{"compound": "vanadium aluminum oxide V2AlO4", "space_group": "Imma, orthorhombic", "method": "r2SCAN meta-GGA", "lattice constant a [Å]": 5.763, "lattice constant b [Å]": 5.774, "lattice constant c [Å]": 8.647, "density [g/cm³]": 4.452, "mean distance to the nearest neighbour [Å]": 1.940}
{"compound": "indium silver oxide InAg3O2", "space_group": "R-3m, rhombohedral", "system": "at 7.5 gigapascals", "method": "DFT (PBEsol)", "lattice constant a [Å]": 5.826, "lattice constant c [Å]": 10.10, "density [g/cm³]": 7.891, "mean distance to the nearest neighbour [Å]": 2.080}
{"compound": "cadmium copper oxide CdCu5O6", "space_group": "P3m1, trigonal", "method": "DFT (PBE)", "calculated band gap [eV]": 0.0}
{"compound": "MnCoNi6", "space_group": "P4/mmm", "method": "vdW-DF-C09", "remark": "doubtful: it includes the strain energy of another functional's geometry", "formation energy [eV/atom]": 0.0}
{"compound": "Pt2Si3", "space_group": "P63/mmc", "system": "+1.6% biaxial strain in the (0001) plane", "method": "DFT (PBEsol)", "density of states within about 0.2 eV of the Fermi level [states/eV per atom]": 0.315}
{"compound": "V3Mn intermetallic", "space_group": "Cmmm, orthorhombic", "system": "ε_[001] = -1.2%, uniaxial", "method": "DFT (PBE)", "longest distance from Mn to its first shell of neighbours [Å]": 2.938, "mean transverse strain [%]": 0.455}
{"compound": "In3SbBi2", "space_group": "Pmm2, orthorhombic", "system": "+1% biaxial strain parallel to (001)", "method": "DFT (PBEsol)", "remark": "doubtful", "density of states within about 0.4 eV of the Fermi level [states/eV per atom]": 0.311}
{"compound": "NbP", "space_group": "I41md", "method": "DFT (PBE)", "shear modulus (Hill average) [GPa]": 109.5, "Young's modulus (Hill average) [GPa]": 275.4, "elastic constant C11 [GPa]": 327.4, "elastic constant C12 [GPa]": 152.1, "elastic constant C13 [GPa]": 124.1, "elastic constant C33 [GPa]": 264.4, "measured": "C11 350 GPa (tetragonal non-centrosymmetric, single crystal, 77 K, ultrasound pulse-echo), C33 280 GPa (tetragonal, 1.8 K, ultrasound pulse-echo with density)"}
{"compound": "In3Ga2Sb4As", "space_group": "R3m, rhombohedral", "method": "DFT (PBE)", "calculated band gap [eV]": 0.0}
{"compound": "InGaScAlO6", "space_group": "Cm, monoclinic", "method": "PET-MAD-S 1.6 (machine-learned potential)", "volume [Å³/atom]": 12}
{"compound": "cubic TaN", "method": "PET-OMAD-S (machine-learned potential)", "longitudinal speed of sound in a polycrystal [km/s]": 6.107, "transverse speed of sound in a polycrystal [km/s]": 3.140, "elastic Debye temperature [K]": 478.7}
{"compound": "zirconium titanium arsenide ZrTiAs2", "space_group": "P3m1, trigonal", "system": "P3m1 ordering, 23% unlike pairs", "method": "DFT (PBE)", "density of states within about 0.4 eV of the Fermi level [states/eV per atom]": 0.430}